Calculated properties

Q: What does LDA give for In₃GaP₃As in Amm2, No. 38 (remark: doubtful: it includes the strain energy of another functional's geometry)?
A: The ΔH_f is -0.2 eV atom⁻¹.

Q: What does r²SCAN give for BaHfAs₂O₈ in C2/m, No. 12 (remark: doubtful: two programs disagree under PBEsol)?
A: The min. O–1NN distance is 1.657 Å.

Task: estimate the LDA result for Mg₂Au₄Se₅S₃ in P1, No. 1 (remark: doubtful: it includes the strain energy of another functional's geometry).
Answer: ΔH_f -0.4 eV atom⁻¹

Q: What does r²SCAN give for ordered AlP₀.₇₅As₀.₂₅ in Pmm2, No. 25?
A: The wavenumber of the lowest-lying optical phonon at the Brillouin zone centre (negative if imaginary) is 107.0 cm-1, the mean κ_lat (T = 300 K) is 52.30 W/m·K and the direction-averaged lattice contribution to the thermal conductivity at 300 K with every element isotopically pure is 52.30 W/m·K.

Task: estimate the GGA-PBEsol result for ZrNbV4 in F-43m (remark: doubtful).
Answer: electron-phonon coupling constant λ 1.125 and electron mean free path at 300 K 1.005 nm

Task: estimate the PBEsol+D3 result for CsGeAs in P3m1, No. 156.
Answer: elastic constant C33 56.21 GPa, elastic constant C44 25.69 GPa, Poisson's ratio from the Hill-averaged bulk and shear moduli 0.266, polycrystalline P-wave velocity 3.419 km/s, aggregate shear-wave velocity V_S 1.932 km/s and Debye temperature from elastic constants 207.1 K

Task: estimate the MACE-MPA-0 (machine-learned potential) result for CdSnPAs in R3m, No. 160.
Answer: bulk modulus B 45 GPa

Task: estimate the MACE-MPA-0 (machine-learned potential) result for LaCeIr₂Ga₆ in Amm2, No. 38.
Answer: wavenumber of the lowest-lying optical phonon at the Brillouin zone centre (negative if imaginary) 45.80 cm-1

Task: estimate the LDA+SOC result for Mn₂GaSi in P4/mmm, No. 123 (lattice parameters set to Mn₂AlSi values).
Answer: net spin moment 0.6 μB/atom

Q: What does r2SCAN+D4 give for ordered Mg₀.₈Zn₀.₂Se in R3m, No. 160?
A: The conduction-band effective mass is 0.20 m_e.

Q: What does MACE-MPA-0 (machine-learned potential) give for beta-cristobalite SiO₂ in I4̄2d, No. 122 ((110) biaxial strain, ε = +4.5%)?
A: The wavenumber of the lowest-lying optical phonon at the Brillouin zone centre (negative if imaginary) is 71.70 cm-1.

Task: estimate the GGA-PBEsol result for SrAg₅ in P6/mmm, No. 191.
Answer: mean atomic volume 21 Å³/atom
Experimentally, it has a volume of 21.47 Å³/atom (diffraction).

Task: estimate the HSE06 result for TiRu₂PtAl₂ in Cmmm, No. 65.
Answer: wavenumber of the lowest-lying optical phonon at the Brillouin zone centre (negative if imaginary) 123.0 cm-1

Q: What does GGA-PBEsol give for TaMoNiAl in F4̄3m, No. 216?
A: The bulk modulus B is 199 GPa.

Task: estimate the r²SCAN result for TlAuI2 in C2/m (-1% uniaxial strain along [001]) (remark: doubtful: two programs disagree under PBEsol).
Answer: a 9.755 Å

Q: What does LDA give for Zr₂VC in P6̄m2, No. 187 (remark: doubtful: it includes the strain energy of another functional's geometry)?
A: The ΔH_f is -0.3 eV atom⁻¹.

Q: What does r²SCAN give for CaPdAlSi2 in I-4m2 (+2.4% biaxial strain in the (100) plane)?
A: The electronic DOS in a window of about ±0.2 eV centered on the Fermi energy is 0.206 states/eV per atom, the elastic strain energy is 12.69 meV per atom and the average in-plane stress (tensile positive) is 4.664 GPa.

Task: estimate the r²SCAN result for Y₂Se₂Te in P3̄m1, No. 164 (lattice parameters set to Y₂S₂Te values).
Answer: calculated bandgap 1.4 eV

Task: estimate the PET-OMat-S (machine-learned potential) result for MoInO₄ in Cmmm, No. 65.
Answer: wavenumber of the lowest-lying optical phonon at the Brillouin zone centre (negative if imaginary) 100.8 cm-1

Task: estimate the GGA-PBEsol result for Ti4NbCo5 in P4/mmm (at 4.5 GPa).
Answer: electronic DOS in a window of about ±0.2 eV centered on the Fermi energy 0.996 states/eV per atom, degree of spin polarisation around E_F 10.05 % and largest single-site spin moment (m_max) 0.724 μ_B

Task: estimate the GGA-PBEsol result for KRb₂InCl₆ in R3̄, No. 148.
Answer: bulk modulus B 16 GPa

Q: What does GGA-PBEsol give for CsRbPdH₂ in R3m, No. 160?
A: The wavenumber of the lowest-lying optical phonon at the Brillouin zone centre (negative if imaginary) is 47.81 cm-1.

Q: What does HSE06 give for BaZnGe in P6₃/mmc, No. 194 ((0001) biaxial strain, ε = +0.8%)?
A: The calculated bandgap is 0.0 eV.

Q: What does r²SCAN give for BaSrMgB₂S₆ in Cm, No. 8 ((100) biaxial strain, ε = -2%)?
A: The distance from B to its farthest first-shell neighbor is 1.819 Å and the out-of-plane strain ε_⊥ for the (100) orientation is 1.479 %.